DFT results

We ran HSE06 on Cu3MoO6 [P-1] and found that its theoretical band gap is 1.81 eV. Experimentally, Ag3 K1 Se2 (C2/m) has a band gap of 1.0 eV (powder, UV-vis spectroscopy). When Ag3 K1 Se2 [C2/m] is calculated with HSE06, the theoretical band gap is 0.76 eV. We ran r2SCAN on Ni2 Os1 Ta2 [I4/mmm] and found that its theoretical band gap is 0.00 eV. When Cu3 Na1 Te2 [R-3m] is calculated with HSE06, the theoretical band gap is 1.03 eV. When Al3 Ni1 Pd2 Sc3 [P-62m] is calculated with r2SCAN, the theoretical band gap is 0.00 eV. When Ba1 Cu1 La1 Se3 [Cmcm] is calculated with HSE06, the theoretical band gap is 1.99 eV. When LiAuCl2 [P6222] is calculated with HSE06, the theoretical band gap is 3.24 eV. When B1 Mg4 N4 Na1 [R-3m] is calculated with HSE06, the theoretical band gap is 2.02 eV.